Ta incorporated on the W sublattice (Ta_W) (site 1 of 2) in strontium calcium tungsten oxide SrCaW₂O₈ [I-4, tetragonal] (1 in 4) was studied in revTPSS, where its calculated width of the largest electronic gap close to EF equals 3.989 eV and its calculated energy gap between occupied and unoccupied states equals 0.000 eV.
LaBi2FeO6 [R3] was studied in PBE0, where its calculated width of the largest electronic gap close to EF equals 3.783 eV, its calculated energy gap between occupied and unoccupied states equals 3.783 eV and its maximum spin magnetic moment on a single atom equals 4.191 μB.
the mercury zinc telluride HgZn₄Te₅ [Cm, monoclinic] was studied in PBE0@PBE, where its calculated width of the largest electronic gap close to EF equals 1.742 eV and its calculated energy gap between occupied and unoccupied states equals 1.742 eV.
AuGaGeTe₄ [I-4, tetragonal] was studied in MS2, where its calculated width of the largest electronic gap close to EF equals 0.468 eV and its calculated energy gap between occupied and unoccupied states equals 0.468 eV.
Within HSEsol, Hf3SnO8 [Immm] is found to have a calculated width of the largest electronic gap close to EF of 4.300 eV and a calculated energy gap between occupied and unoccupied states of 4.300 eV.
TaSbO5 [C2/m] was studied in HSE06@PBE, where its calculated width of the largest electronic gap close to EF equals 3.559 eV and its calculated energy gap between occupied and unoccupied states equals 3.559 eV.
Measurements on Ga3Te2Se (alloy, C2/m) find a band gap of 1.78 eV (nanostructure, room-temperature photoluminescence). As incorporated on the Te sublattice (As_Te) (site 1 of 4) in Ga₃Te₂Se [Cm, monoclinic] (12.5% As) was studied in PBE+D3(BJ), where its calculated width of the largest electronic gap close to EF equals 0.563 eV and its calculated energy gap between occupied and unoccupied states equals 0.000 eV.
Experimentally, Ga2Se3 (Cc) has a band gap of 2.04 eV (β, 77 K, indirect, electroabsorption). Within DFT (PBEsol), beta-Ga2Se3 [Cc] is found to have a calculated width of the largest electronic gap close to EF of 0.916 eV and a calculated energy gap between occupied and unoccupied states of 0.916 eV.
Experimentally, undoped HfS3 (ZrSe3 type, P21/m) has an optical gap of 2.8 eV (optical absorption). Ta incorporated on the Hf sublattice (Ta_Hf) in HfS₃ (hafnium trisulphide) [P2₁/m, monoclinic] (under +1.5% of biaxial strain in the (001) plane, 1 in 8) was studied in mBJ, where its calculated width of the largest electronic gap close to EF equals 1.458 eV and its calculated energy gap between occupied and unoccupied states equals 0.264 eV.
As measured, undoped KBe2BO3F2 (R32) has an optical gap of 8.43 eV (UV absorption edge). Within HSE06@PBE, Si incorporated on the B sublattice (Si_B) in KBBF (KBe₂BO₃F₂) (1 in 4) is found to have a calculated width of the largest electronic gap close to EF of 3.056 eV, a calculated energy gap between occupied and unoccupied states of 3.014 eV, a net μ_spin per cell of 1 μB and a maximum spin magnetic moment on a single atom of 0.264 μB.
Within HSE06@PBE, Sr2SnS4 [Ama2] is found to have a calculated width of the largest electronic gap close to EF of 3.551 eV and a calculated energy gap between occupied and unoccupied states of 3.551 eV.
C incorporated on the N sublattice (C_N) (site 3 of 4) in Zn₂SnGeN₄ [Pc, monoclinic] (6.25% C) was studied in DFT (PBE), where its calculated width of the largest electronic gap close to EF equals 0.528 eV and its calculated energy gap between occupied and unoccupied states equals 0.000 eV.
Cs2Al2As2O7 [C2] was studied in PBE0@PBE, where its calculated width of the largest electronic gap close to EF equals 5.583 eV and its calculated energy gap between occupied and unoccupied states equals 5.583 eV.
In experiments on MgSnO3 (phase not stated), the optical gap is 3.38 eV (film, direct allowed, spray-deposited from 1:1 Mg:Sn solution, annealed at 500 C, Tauc plot). Within PBE+D3(BJ), ilmenite-type MgSnO3 [R-3] is found to have a calculated width of the largest electronic gap close to EF of 2.892 eV and a calculated energy gap between occupied and unoccupied states of 2.892 eV.
the magnesium lanthanum tantalum oxide Mg₂LaTaO₆ [R-3, rhombohedral] was studied in DFT-LDA, where its calculated width of the largest electronic gap close to EF equals 4.254 eV and its calculated energy gap between occupied and unoccupied states equals 4.254 eV.
Within r2SCAN meta-GGA, TiSiN₂O [Cc, monoclinic] is found to have a calculated width of the largest electronic gap close to EF of 2.839 eV and a calculated energy gap between occupied and unoccupied states of 2.839 eV.